DFT results

formula & space group & system & functional & remark & atomic volume [Å^3/atom] & measured \\
\hline
tetragonal As1 Ca2 Cl1 & P4/mmm & - & DFT-PBEsol & - & 24.8 & - \\
La3CoSn & Pm-3m & +0.8% biaxial strain in the (111) plane & hybrid DFT (HSE06) & - & 29.7 & - \\
rhombohedral H1 S2 Ta1 & R3m & - & SCAN+rVV10 & - & 15.1 & - \\
trigonal Hf1 Se1 Te1 & P3m1 & - & r²SCAN+rVV10 & - & 28.0 & - \\
PtPdSi & F-43m & - & DFT (r2SCAN) & - & 15.4 & - \\
rhombohedral Fr1 Lu1 Se2 & R-3m & - & r²SCAN+SOC & - & 32.0 & - \\
rock-salt scandium monosulphide & Fm-3m & - & DFT (r2SCAN) & - & 17.7 & volume = 17.23 Å³/atom (diffraction) \\
cubic Pd1 Pt1 Sc1 Y1 & F-43m & - & optB86b-vdW & - & 19.3 & - \\
monoclinic ordered TaGe0.5Si1.5 & Cm & - & DFT (r2SCAN) & - & 14.9 & - \\
hcp aluminium & - & - & DFT (r2SCAN) & - & 16.0 & Al (Fm-3m): volume = 16.41 Å³/atom (diffraction) \\
In2Ga3N5 & I-4m2 & - & r²SCAN+D3(BJ) & - & 12.8 & - \\
monoclinic Bi2 Cu1 O6 V1 & C2/m & - & HISS & doubtful: a missing or small moment may come from starting with too little spin, or none & 12.4 & - \\